First-principles data

[B3LYP] CuInGeO4 in Cc, Sn substituting for Ge, 1 in 4: calculated widest gap in the density of states around E_F = 1.312 eV, calculated energy of the lowest unoccupied state relative to the highest occupied state = 1.312 eV
[HISS] Ca2GeO4 in Fddd, Al atom occupying a Ge lattice site, 1 of 6 replaced: calculated widest gap in the density of states around E_F = 5.000 eV, calculated energy of the lowest unoccupied state relative to the highest occupied state = 0.738 eV, total spin magnetic moment of the cell = 1 Bohr magnetons, largest single-site spin moment (m_max) = 0.230 Bohr magnetons
[HSE06] fergusonite YNbO4 in C2/c, Co substituting for Nb, 1 in 4 (remark: doubtful): calculated widest gap in the density of states around E_F = 1.686 eV; vs expt.: undoped YNbO4 (monoclinic fergusonite, C2/c): band gap = 4.55 eV (powder, UV-vis diffuse reflectance)
[HISS] Ruddlesden-Popper O4Sr2Ti, Ce atom occupying a Ti lattice site, 1 of 5 replaced: calculated widest gap in the density of states around E_F = 4.551 eV, calculated energy of the lowest unoccupied state relative to the highest occupied state = 4.551 eV; vs expt.: undoped O4Sr2Ti (I4/mmm): band gap = 3.52 eV (powder, 295 K, diffuse reflectance)
[r2SCAN] N2PbS2 in P212121: calculated widest gap in the density of states around E_F = 1.204 eV, calculated energy of the lowest unoccupied state relative to the highest occupied state = 1.204 eV
[TASK] Ga2In2N5Sc in Cm: calculated widest gap in the density of states around E_F = 2.035 eV, calculated energy of the lowest unoccupied state relative to the highest occupied state = 2.035 eV
[PBEsol] Mg2Cd3HgTe6 in P-4m2, In substituting for Mg, 1 in 8: calculated widest gap in the density of states around E_F = 0.540 eV, calculated energy of the lowest unoccupied state relative to the highest occupied state = 0.000 eV
[r2SCAN] h-InO3Y, Pb atom occupying an In lattice site, 1 of 6 replaced: calculated widest gap in the density of states around E_F = 1.184 eV, calculated energy of the lowest unoccupied state relative to the highest occupied state = 0.046 eV; vs expt.: undoped InO3Y (P63cm): band gap = 3.8 eV (powder, diffuse reflectance edge)
[MS1] MgO5TiZr in Cm, neutral Ti-on-Zr antisite defect (site 1 of 2), 48-atom host supercell: calculated widest gap in the density of states around E_F = 3.543 eV, calculated energy of the lowest unoccupied state relative to the highest occupied state = 3.543 eV
[HSE12s] CdHgSSe in Pm: calculated widest gap in the density of states around E_F = 0.927 eV, calculated energy of the lowest unoccupied state relative to the highest occupied state = 0.927 eV
[r²SCAN+rVV10] Al4CO4 in Cmc21, Pb atom occupying an Al lattice site (site 3 of 3), doped with 12.5% lead (remark: doubtful): calculated widest gap in the density of states around E_F = 1.391 eV
[r2SCAN] F11NaVZr2 in C2/m: calculated widest gap in the density of states around E_F = 1.533 eV, calculated energy of the lowest unoccupied state relative to the highest occupied state = 1.533 eV